Calculated properties

EAM (force field) predicts that hexagonal Ti-Cu-Al compound TiCuAl in P-6m2, no. 187 (remark: doubtful: it relaxed to a cell whose proportions differ from the given one's by over 8%) has a volume of 15.6 Å³ per atom. r2SCAN meta-GGA predicts that tetragonal Zr-Pd-Zn compound ZrPd5Zn4 in P4/mmm, no. 123 has a volume of 14.7 Å³ per atom. DFT (PBEsol) predicts that monoclinic Au-Ag-Cd compound Au4Ag2Cd3 in C2/m, no. 12 has a volume of 17.7 Å³ per atom. MACE-MPA-0 (machine-learned potential) gives AlSiO3 in P-31m a volume of 11.5 Å³ per atom. r2SCAN meta-GGA gives tetragonal Ta-V-Fe-Co compound Ta4V4FeCo3 in P422, no. 89 a volume of 14.0 Å³ per atom. r2SCAN meta-GGA gives Ca2LaTaO6 in C2/m a volume of 14.3 Å³ per atom. DFT (PBEsol) gives tetragonal Ba-Ca-Ga compound BaCaGa in P4/nmm, no. 129 a volume of 34.9 Å³ per atom. r2SCAN meta-GGA predicts that tetragonal EuCuOSe in P4/nmm, no. 129 has a volume of 17.6 Å³ per atom. DFT (PBEsol) gives orthorhombic cesium lead bromide (CsPbBr3) in Cmcm, no. 63 a volume of 37.2 Å³ per atom. Experimentally, CsPbBr3 (Pnma) has a volume of 39.66 Å³/atom (293 K, diffraction). DFT (PBEsol) predicts that orthorhombic Ti-Mo-Pt-Al compound TiMo5PtAl in Pmm2, no. 25 has a volume of 15.1 Å³ per atom. SevenNet-0 (machine-learned potential) predicts that tetragonal barium manganese carbide (BaMn2C2) in I4/mmm, no. 139 has a volume of 14.5 Å³ per atom. DFT-LDA gives chalcopyrite CuBSe2 a volume of 16.7 Å³ per atom. MACE-MPA-0 (machine-learned potential) gives hexagonal lanthanum zinc germanide (La2Zn6Ge3) in P-62m, no. 189 a volume of 19.7 Å³ per atom. When it is measured, the volume is 19.41 Å³/atom (diffraction). PET-MAD-S 1.6 (machine-learned potential) predicts that Pd6Ag7Hg in C2 has a volume of 16.5 Å³ per atom. SevenNet-l3i5+D3(BJ) (machine-learned potential) gives orthorhombic ordered Hf0.5Zr0.5Se5 in Amm2, no. 38 a volume of 25.5 Å³ per atom. DFT (PBEsol) gives orthorhombic Hf3Rh2PdGaAl2 in Amm2, no. 38 a volume of 16.6 Å³ per atom.